Simulation summary

When NaCuS (No. 63) is calculated with DFT-r2SCAN, the mean atomic volume is 19.4 Å³ per atom.
When K2HgSnSe4 (No. 121) is calculated with DFT-HSE06, the mean atomic volume is 29.6 Å³ per atom. In the lab, it shows a volume of 28.27 Å³/atom (diffraction).
When Ca3SbN (No. 221) is calculated with DFT-r2SCAN, the mean atomic volume is 22.8 Å³ per atom. When Ca3SbN (Pm-3m) is measured, the volume is 22.87 Å³/atom (diffraction).
We ran DFT-r2SCAN on Ba6Zn5Ga5Si2 (P-6m2) and found that its mean atomic volume is 28.0 Å³ per atom.
When orthorhombic Ca2Si (Pnma) is calculated with DFT-r2SCAN, the mean atomic volume is 27.5 Å³ per atom.
When Mg5GeSb2 (No. 166) is calculated with DFT-r2SCAN, the mean atomic volume is 24.4 Å³ per atom.
We ran r2SCAN+rVV10 on sodium manganese dioxide (No. 63) and found that its mean atomic volume is 12.6 Å³ per atom. In experiments on NaMnO2 (C2/m), the volume is 10.70 Å³/atom (diffraction).
When Cs3HgCl5 (No. 17) is calculated with r2SCAN+rVV10, the mean atomic volume is 32.7 Å³ per atom.
When iron phosphate (No. 5) is calculated with r2SCAN+U, the mean atomic volume is 19.3 Å³ per atom. Experimentally, FePO4 (P3121) has a volume of 13.66 Å³/atom (293 K, diffraction).
When LiMnS2 (No. 12) is calculated with DFT-r2SCAN, the mean atomic volume is 16.4 Å³ per atom.
When Ba3Ti2O6(O2) (No. 1) is calculated with DFT-r2SCAN, the mean atomic volume is 14.7 Å³ per atom.
We ran DFT-r2SCAN on Ag5Zn2Fe3O10 (No. 12) and found that its mean atomic volume is 12.2 Å³ per atom.
We ran DFT-r2SCAN on LiTi2Si2 (P4/mbm) and found that its mean atomic volume is 15.0 Å³ per atom.
When MnCoP (No. 189) is calculated with DFT-r2SCAN, the mean atomic volume is 11.3 Å³ per atom. When MnCoP (Pnma) is measured, the volume is 11.64 Å³/atom (diffraction).
We ran DFT-r2SCAN on KNaCd2P2 (Pnnm) and found that its mean atomic volume is 25.5 Å³ per atom.
When Ac2CoVO6 (C2/m) is calculated with DFT-r2SCAN, the mean atomic volume is 12.4 Å³ per atom.